Calculated properties

Formula & Space group & System & lab value & Theory & Remark & Result \\
\hline
Ho3Mn4Ga4 & I-43m & - & - & PBE & - & volume 19.1 Å³ per atom \\
Ga4Se3Te3 & P2/m & - & - & PBE+D3(BJ) & - & volume 24.1 Å³ per atom \\
In2TeSe & - & sheet, +2.25% biaxial strain in its plane & - & r²SCAN+SOC & - & strain energy Es 7.459 meV/atom; mean in-plane 2D stress (positive = tensile) 1.331 N/m \\
CsRbVF7 & Pmmn, orthorhombic & - & - & PBE+U & - & volume 19.6 Å³ per atom \\
zirconium titanate (ZrTiO4) & I-4m2, tetragonal & +0.5% uniaxial strain along [110] & - & SevenNet-l3i5 (machine-learned potential) & - & lowest zone-center optical phonon frequency (negative if imaginary) -167.7 1/cm \\
YLuAl2O6 & P-3m1, trigonal & -1% biaxial strain in the (0001) plane & - & MACE-MPA-0 (machine-learned potential) & - & volume 11.6 Å³ per atom \\
Fe3NiB2 & Fmm2 & -3% uniaxial strain along [001] & - & LDA & - & electronic density of states near the Fermi level (within about 0.2 eV) 0.841 states/eV per atom; DOS spin polarization near EF -24.21 %; max. atomic spin moment ms 1.941 Bohr magnetons \\
LaYNb2O8 & C2, monoclinic & +4.5% biaxial strain in the (010) plane & - & PBEsol & - & longest center-to-vertex distance in the O coordination polyhedron 1.933 Å; strain component in the direction normal to (010) -3.250 % \\
HfW & Pm-3m, cubic & +2.4% biaxial strain in the (110) plane & - & r²SCAN & - & electronic density of states near the Fermi level (within about 0.2 eV) 1.575 states/eV per atom; average Fermi velocity 4.915 10⁵ m/s; strain energy Es 16.02 meV/atom; mean biaxial stress (tension positive) 5.198 GPa \\
Mg6CdZnO8 & C2/m & - & - & r²SCAN & doubtful: it includes the strain energy of another functional's geometry & E_f -2.59 eV atom⁻¹ \\
Cd3ZnTe2Se2 & Cmm2, orthorhombic & - & - & GLLB-SC & - & electron effective mass m* 0.10 mₑ \\
Hf4SeS3Te4 & - & freestanding sheet, -2% biaxial strain in its plane & - & PBEsol & - & ⟨dNN⟩ 2.634 Å; distance between the outermost atomic planes 3.480 Å; shortest Hf–neighbor distance in the first coordination shell 2.499 Å; longest center-to-vertex distance in the Hf coordination polyhedron 2.872 Å \\
FeCoGeSi & P21, monoclinic & - & - & PET-OMat-S (machine-learned potential) & - & volume 11.7 Å³ per atom \\
CdZnSSe & Pmm2, orthorhombic & - & - & PBE+D3(BJ) & - & orientationally averaged effective hole mass (harmonic average) 0.249 mₑ \\
HfZr3O8 & C222 & +3% biaxial strain in the (100) plane & - & r²SCAN & - & calculated bandgap 4.65 eV \\
MgCdSn2O6 & R3 & at 5 GPa & - & PBEsol & - & volume 11.7 Å³ per atom \\
SiGe3O8 & C2 & -2.4% biaxial strain in the (010) plane, other dimensions held & - & PET-MAD-S 1.6 (machine-learned potential) & - & strain energy Es 2.567 meV/atom; mean biaxial stress (tension positive) -1.238 GPa \\
ZrMoN2 & P-3m1, trigonal & - & - & r²SCAN & - & calculated bandgap 0.00 eV \\
Zr3SiO8 & P-4m2, tetragonal & - & - & PW91 & - & calculated minimum direct band gap 1.705 eV \\
NbWTe4 & - & sheet, +2% biaxial strain in its plane & - & LDA & doubtful: the average over energy may be far from the value at the Fermi level itself, and can even change the other way & electronic density of states near the Fermi level (within about 0.2 eV) 0.696 states/eV per atom \\
H4MgO2BrCl & Cm, monoclinic & - & - & MS2 & doubtful: it includes the strain energy of another functional's geometry & E_f -1.32 eV atom⁻¹ \\
pyrochlore indium digermanate & - & - & In2Ge2O7 (C2/m): volume 12.54 Å³/atom (diffraction) & LDA & - & volume 10.3 Å³ per atom \\
Cs4PbSnSe6 & Cm, monoclinic & +3% biaxial strain in the (001) plane, other dimensions held & - & PBE & - & ⟨dNN⟩ 2.962 Å; shortest Cs–neighbor distance in the first coordination shell 3.690 Å; longest center-to-vertex distance in the Cs coordination polyhedron 4.617 Å \\
Cd5SeTe4 & R3m, rhombohedral & +1.6% biaxial strain in the (0001) plane & - & PBE & - & volume 35.9 Å³ per atom \\